Calculated properties

| Compound | Space group | Case | Theory | Remark | Result | experimental value |
|---|---|---|---|---|---|---|
| wurtzite ZnS | #186 | +2.4% uniaxial strain along [11-20] | PBEsol | - | calculated band gap 2.08 eV | unstrained ZnS (2H, P63mc): band gap 3.91 eV (2 K, gap at Gamma) |
| MgNbCo2 | #123 | - | HSEsol | - | transverse speed of sound in a polycrystal 3.409 km/s; elastic Debye temperature 457.6 K | - |
| ZnPt5 | #12 | - | BEEF-vdW | - | density of states within about 0.2 eV of the Fermi level 1.119 states/eV per atom | - |
| Pb2SnCdSe4 | #6 | - | r2SCAN | - | electron effective mass 0.44 m_e | - |
| Zn2Cd2OTe3 | #5 | - | r2SCAN | - | formation energy -0.68 eV/atom | - |
| LiSb3O4Cl2 | #38 | - | PBEsol | - | formation energy -1.43 eV/atom | - |
| CaNiAlSi2 | I-4m2 | on the lattice of CaPdAlSi2 | HSE06 | - | lowest optical phonon at the zone centre (negative if imaginary) 81.30 cm⁻¹ | - |
| Mn2AlB2 MAB phase | Cmmm | - | HSE06 | - | density of states within about 0.2 eV of the Fermi level 0.103 states/eV per atom; spin polarisation near the Fermi level 99.22 %; largest spin moment on one atom 0.624 μB | ordered moment 0.71 μB (for Mn, 1.6 K, neutron powder diffraction) |
| IrO2 | P42/mnm | +2% uniaxial strain along [100] | LDA | - | density of states within about 0.2 eV of the Fermi level 0.472 states/eV per atom; energy relative to the unstrained cell 1.060 meV/atom; uniaxial stress, positive in tension 1.848 GPa | - |
| Ga5N2As3 | #160 | at 6 GPa | PBEsol | without LO-TO splitting | highest zone-center phonon 628 cm-1 | - |
| Fe2CoGe | #123 | - | HSE06 | doubtful; without LO-TO splitting | highest zone-center phonon 276 cm-1 | - |
| In4AlAs4Sb | #160 | - | PBEsol | - | elastic constant C44 23.49 GPa; Poisson's ratio (Hill average) 0.291; Vickers hardness (empirical estimate) 4.031 GPa; longitudinal speed of sound in a polycrystal 4.130 km/s; transverse speed of sound in a polycrystal 2.241 km/s; elastic Debye temperature 244.1 K | - |